Calculated properties

formula & symmetry & system & method & remark & result & experiment \\
\hline
chalcopyrite InGaP$_{2}$ & - & - & r2SCAN+rVV10 & without LO-TO splitting & highest optical phonon frequency at Γ 377 cm^-1 & InGaP2 (alloy, F-43m): highest zone-centre phonon = 372 cm⁻¹ (infrared transmission) \\
Lu6 O12 W1 & R-3 & - & r2SCAN & - & volume per atom 13 A^3/atom & - \\
Hg1 O3 Ti1 & C2/m & - & r2SCAN+D4 & - & formation energy per atom -2.2 eV atom⁻¹ & - \\
LiRaCl3 & P4/mbm & - & r2SCAN & - & ε$_{s}$ 18 & - \\
Br6 Na1 O2 W2 & Immm & - & r2SCAN+rVV10 & - & width of the transparency window above the lowest plasmon 0.56 eV; hyperbolic window width ΔE 0.89 eV; chroma 9; perceptual lightness L* 57; a* (+ red, − green) 1; color coordinate b* -9 & - \\
Mg2PbP2 & P-3m1 & - & HSE06 & - & calculated band gap 0.9 eV & - \\
2H-LiNbS$_{2}$ & P6$_{3}$/mmc & - & r2SCAN, at 300 K with vibrations & - & phonon-corrected volume V at 300 K from the r2SCAN meta-GGA 16.10 A^3/atom & volume = 15.49 Å³/atom (diffraction) \\
Li3Be4Si4 & I4/mmm & - & r2SCAN & - & magnetization M 0.0 μ_B/atom & - \\
Cl2 I3 K1 & P2/c & - & r2SCAN, of the electrons alone, at long wavelengths & - & birefringence Δn 1.191; n 2.269 & - \\
Ag1 Cu1 H2 Pd2 & Cmmm & - & r2SCAN & - & volume per atom 11 A^3/atom & - \\
antiperovskite Mg$_{3}$SbN & - & - & r2SCAN+rVV10 & - & volume per atom 16 A^3/atom & - \\
B20 ReSi & - & - & r2SCAN & - & formation energy per atom -0.3 eV atom⁻¹ & formation enthalpy = -42.6 kJ/mol (298 K) \\
Ag1 As1 Br2 Hg2 & I-42d & - & r2SCAN, averaged at 300 K & - & average hole effective mass 1.29 mₑ & - \\
Al4 Li1 Re2 & I4/mmm & - & PBEsol & - & volume per atom 14 A^3/atom & - \\
In1 Pb1 Te2 & R-3m & - & isotropic Eliashberg theory in PBEsol & - & isotropic Migdal–Eliashberg critical temperature 3.3 K & - \\
HgPt4S5 & C2/c & start: r²SCAN & GW (G0W0 from r2SCAN) & - & calculated band gap 1.8 eV & - \\
Ge1 Si1 & P6$_{3}$mc & - & r2SCAN+rVV10 & - & effective hole mass m$_{h}$* along the direction of largest mass 0.56 mₑ; energy separation to the next band at the valence band maximum 0.00 eV; minimum CB to CB+1 separation ΔE$_{min}$ around the CBM 0.04 eV; minimum energy spacing between the highest and second-highest valence bands near the band edge 0.00 eV; complexity factor N$_{v}$*K* for electrons 17.2 & - \\
As3 B1 Li6 & R-3c & - & r2SCAN+D4 & - & minimum energy spacing between the highest and second-highest valence bands near the band edge 0.00 eV; smallest principal effective mass of holes 0.69 mₑ; effective hole mass m$_{h}$* along the direction of largest mass 6.42 mₑ; energy separation to the next band at the valence band maximum 0.00 eV; magnitude of the exchange splitting of the conduction band edge 0.00 eV; averaged effective mass of the heavier carrier type (electron or hole) 0.98 mₑ & - \\
B2 Ga1 Ir5 Mg2 & P4/mbm & - & time-dependent r2SCAN & - & main EELS peak energy (TDDFT) 25.1 eV & - \\
B1 Cr1 Cu1 & Cmcm & - & r2SCAN & - & calculated band gap 0.0 eV & - \\
CaMg2Pd & Cmcm & - & r2SCAN & - & crystal density 3.51 g/cm³; decomposition energy (negative if stable) -10 meV per atom; cohesive energy 2.88 eV atom⁻¹; Fermi-level density of states 0.54 per eV per atom & - \\
F6 Hf1 Na2 & P-31m & - & r2SCAN & - & crystal density 4.56 g/cm³; decomposition energy (negative if stable) 11 meV per atom; cohesive energy 5.18 eV atom⁻¹ & - \\
K2 O5 Ti2 & C2/m & - & HSE06 & - & volume per atom 16 A^3/atom & - \\
Hg4 O4 Si1 & I4$_{1}$/a & - & r2SCAN & - & volume per atom 18 A^3/atom & - \\